First-principles data

r²SCAN+rVV10 predicts that rhombohedral Fr3Rb2AuSb2 (space group R-3m) has a V/N of 43.1 Å³/atom.

DFT (r2SCAN) predicts that elpasolite Cs2KAlF6 (space group Fm-3m) has a V/N of 17.4 Å³/atom.

DFT (r2SCAN) predicts that rhombohedral Y8C3OS3 (space group R-3m) has a V/N of 19.5 Å³/atom.

DFT (r2SCAN) gives rhombohedral Y2CTe (space group R-3m) a V/N of 22.4 Å³/atom.

DFT (r2SCAN) predicts that LaY2P3 (space group Immm) has a V/N of 24.6 Å³/atom.

r²SCAN+U+rVV10 predicts that orthorhombic Mn3Sb2O4Br4 (space group Cmce) has a V/N of 22.7 Å³/atom.

r²SCAN+rVV10 gives hexagonal CeHICl (space group P63mc) a V/N of 25.4 Å³/atom.

DFT (r2SCAN) gives tetragonal Nb3Mo4 (space group I4/mmm) a V/N of 16.5 Å³/atom.

DFT (r2SCAN) predicts that Ho2Ni3B6 (space group Cmmm) has a V/N of 10.3 Å³/atom.

r²SCAN+rVV10 gives K2HgSnPo4 (space group I-42m) a V/N of 35.8 Å³/atom.

DFT (r2SCAN) predicts that AuGeS (space group Pca21) has a V/N of 19.7 Å³/atom.

r²SCAN+rVV10 gives tetragonal Ag2Te (silver telluride) (space group P4212) a V/N of 25.3 Å³/atom. Experiment gives Ag2Te (P21/c) a volume of 22.61 Å³/atom (diffraction).